Calculated properties

SrAl$_2$ZrO$_6$ (R32) by HSE06@PBE -> calculated band-gap energy 5.47 eV
WGeSi (I4mm) by DFT (PBEsol) -> C$_{13}$ 106.6 GPa, C$_{33}$ 459.3 GPa, C$_{44}$ 179.0 GPa
Sr$_2$ZnMoO$_6$ (Fm$\bar{3}$m), uniaxial strain ε = +2% along [001] by CHGNet 0.3.0+D3(BJ) (machine-learned potential) -> atomic volume 12.8 Å^3/atom [experimental value: unstrained Sr2ZnMoO6 (I4/m): volume = 12.46 Å³/atom (diffraction)]
Na$_3$Cr$_3$GeO$_8$ (P2/m) by PBEsol+U -> magnetic moment per atom 0.20 μB per atom
Cu$_2$CoSnSe$_4$ (C2), +1% isotropic strain within the (001) plane by DFT (PBEsol) -> highest spin magnetic moment among all atomic sites 2.029 μB
Bi$_4$AsO$_4$Br (C2/m) by DFT (PBE) (remark: doubtful: the gap is so narrow that the bands may be crossed or inverted) -> calculated minimum direct band gap 0.295 eV
YCrO3 (Pnma), -1.5% biaxial strain in the (001) plane, other dimensions held by WC (remark: not the ground state) -> highest spin magnetic moment among all atomic sites 2.649 μB [experimental value: unstrained YCrO3 (orthorhombic perovskite, Pnma): ordered moment = 2.45 μB (for Cr, 12 K, neutron powder diffraction)]
orthorhombic SiS$_2$, uniaxial strain ε = -0.75% along [010] by PET-MAD-S 1.6+D3(BJ) (machine-learned potential) -> total energy per atom referenced to zero strain 0.037 meV/atom, uniaxial stress σ (positive in tension) -0.057 GPa
Bi$_2$Te (P4/nmm), under 1 GPa by PBE+D3(BJ) -> atomic volume 29.4 Å^3/atom
YFe$_2$O$_4$ (C2) by PBE+U -> E$_f$ -2.48 eV/atom
PtNi$_5$ (Cmmm), ferromagnetic (100) planes stacked antiferromagnetically by DFT (PBEsol) (remark: doubtful: the run may have ended in a false, metastable or unconverged electronic or spin state) -> density of electronic states g(E) within roughly 0.4 eV on either side of the Fermi level 1.940 states/eV per atom, highest spin magnetic moment among all atomic sites 0.469 μB
YNbO$_4$ (P2$_1$) by SevenNet-l3i5 (machine-learned potential) -> softest optical mode frequency at q = 0 (negative if unstable) 79.56 cm-1